Simulation summary

## Co₂MgSc₃ (R3̄m, No. 166)
DFT (r2SCAN) results
bulk modulus B0: 74 GPa

## Ru₇Co (P6̄m2, No. 187), non-spin-polarized
DFT (r2SCAN) results
bulk modulus B0: 332 GPa

## Cu₂Ca₂O₅ (Pna2₁, No. 33)
r2SCAN+U+rVV10 results
bulk modulus B0: 64 GPa

## ThPS (P4/nmm)
DFT (r2SCAN) results
bulk modulus B0: 104 GPa

## Mn₁₀Li₉O₂₀ (P1̄, No. 2)
r2SCAN+U results
bulk modulus B0: 104 GPa

## FeMn₂Si (F4̄3m, No. 216)
DFT (r2SCAN) results
bulk modulus B0: 136 GPa

## V3O5 (P2/c)
r2SCAN+U results
bulk modulus B0: 210 GPa
expt.: bulk modulus = 269 GPa (single crystal, isothermal, linear PV fit, diamond anvil cell XRD)

## HfRaO₃ (Pm3̄m, No. 221)
DFT (r2SCAN) results
bulk modulus B0: 168 GPa

## CoO₂H₂ (C2/m, No. 12)
r2SCAN+U+rVV10 results
bulk modulus B0: 67 GPa
expt.: CoO2H2 (P-3m1): bulk modulus = 73.3 GPa

## OsCaBa₂O₆ (Fm3̄m, No. 225)
DFT (r2SCAN) results
bulk modulus B0: 125 GPa

## Ga₃Ni₄Mn (R3̄m, No. 166)
DFT (r2SCAN) results
bulk modulus B0: 170 GPa

## MgS (F-43m)
r2SCAN+rVV10 results
bulk modulus B0: 61 GPa
expt.: MgS (Fm-3m): bulk modulus = 78.9 GPa (powder, high-pressure equation of state)